Calculated properties

formula & symmetry & case & functional & result & observed \\
\hline
TiCo2Ni & P4/mmm & +0.8% biaxial strain in the (100) plane & MACE-MPA-0 (machine-learned potential) & E_strain 1.506 meV per atom; average in-plane stress (tensile positive) 2.514 GPa & - \\
La2NiS4 & I4/mmm, #139 & - & r2SCAN & near-Fermi-level density of states (DOS, window half-width ≈ 0.2 eV) 0.594 states/eV per atom; spin polarization around the Fermi energy -48.04 %; maximum site-projected spin moment 0.887 μ_B & - \\
MnS2Zn & Cm, #8 & - & LDA & maximum site-projected spin moment 3.801 μ_B & - \\
Mo3ReS4Se4 & P-6m2, #187 & (0001)-plane biaxial strain: +1% & PBE+D3(BJ) & near-Fermi-level density of states (DOS, window half-width ≈ 0.4 eV) 0.241 states/eV per atom; spin polarization around the Fermi energy 15.32 %; E_strain 2.024 meV per atom; average in-plane stress (tensile positive) 1.969 GPa & - \\
alpha-aluminum hydride & - & uniaxial strain ∥ [0001]: -1% & HSE06@PBE & calculated minimum direct band gap 3.471 eV & unstrained AlH3 (R-3c): optical gap = 3.72 eV (powder, UV-vis diffuse reflectance absorption edge) \\
ordered Ta0.5Nb0.5N & Pmm2, #25 & (100)-plane biaxial strain: -1.2% & PET-MAD-S 1.6 (machine-learned potential) & E_strain 6.382 meV per atom; average in-plane stress (tensile positive) -7.935 GPa & - \\
gold & Fm-3m, #225 & (001)-plane biaxial strain: -0.75% & PBEsol & near-Fermi-level density of states (DOS, window half-width ≈ 0.2 eV) 0.284 states/eV per atom; mean magnitude of the group velocity on the Fermi surface 13.38 10⁵ m/s; E_strain 0.403 meV per atom; average in-plane stress (tensile positive) -0.500 GPa & - \\
BiCl6LiRb2 & P4/mmm, #123 & - & LDA & calculated density 3.516 g cm⁻³; average nearest-neighbour interatomic distance 2.720 Å; lattice parameter a 5.227 Å; lattice constant c 10.36 Å; average of the 17 shortest interatomic distances from the Rb site 3.832 Å & - \\
alpha-lead fluoride & Pnma, #62 & (010)-plane biaxial strain: +0.5% & PBEsol & cell volume per atom 15.9 Å3/atom & unstrained PbF2 (Pnma): volume = 16.01 Å³/atom (diffraction) \\
InN3Sc2 & Immm, #71 & at 2 GPa & r2SCAN+rVV10 & calculated E_gap 1.55 eV & - \\
BrNSn2 & - & 2D sheet & WC & CBM depth below vacuum 4.92 eV & - \\
Al3B3In2N8 & Pm, #6 & - & PBE & me* 0.35 m_0 & - \\